Formula; Space group; Case; experiment; Method; Remark; Result
Pt3In5Al; No. 156; -; -; DFT (PBEsol); doubtful: the k-mesh, or the interpolation on it, may be too coarse; "lattice parameter a 4.407 Å; cell length c 11.11 Å"
YNi4B; No. 191; +3.6% biaxial strain in the (10-10) plane; -; PET-OMAD-S (machine-learned potential); -; cell volume per atom 12.5 Å3/atom
CuPt-ordered Ga0.5Al0.5As; -; -; -; GW (G₀W₀@PBEsol); -; computed band gap Eg 1.44 eV
LiNbO3-type LiTaO3; -; -; volume = 10.56 Å³/atom (diffraction); PET-MAD-S 1.6 (machine-learned potential); -; cell volume per atom 10.5 Å3/atom
wurtzite InSb; -; -; InSb (cubic, F-43m): band gap = 0.18 eV (300 K); PBEsol0; -; computed direct band gap 0.620 eV
Hg6SeS2Te3; P31m; -; -; DFT (PBE); -; E_form -0.12 eV per atom
PbSiAs2; No. 160; -; -; DFT (LDA); -; cell volume per atom 28.0 Å3/atom
W4Mo; R-3m; -; -; DFT (PBE); -; density of states within about 0.2 eV of the Fermi energy 0.490 states/eV per atom
TiTaWMo; No. 35; +1.6% biaxial strain in the (010) plane; -; WC; -; cell volume per atom 16.3 Å3/atom
zinc-blende ZnS; F-43m; -2% uniaxial strain along [111]; unstrained ZnS (F-43m): highest zone-centre phonon = 276.9 cm⁻¹ (inelastic neutron scattering at room temperature); DFT (PBEsol); without LO-TO splitting; highest optical phonon frequency at Γ 287 cm^-1
Sn2Si3; Imm2; +1% biaxial strain in the (100) plane, other dimensions held; -; DFT (LDA); -; "density of states within about 0.2 eV of the Fermi energy 0.051 states/eV per atom; strain energy 2.719 meV atom⁻¹; average in-plane normal stress (+ tensile, − compressive) 1.617 GPa"
ordered W0.75Mo0.25O3; No. 75; -1% biaxial strain in the (001) plane; -; PET-OMAD-S (machine-learned potential); -; "strain energy 1.301 meV atom⁻¹; average in-plane normal stress (+ tensile, − compressive) -1.567 GPa"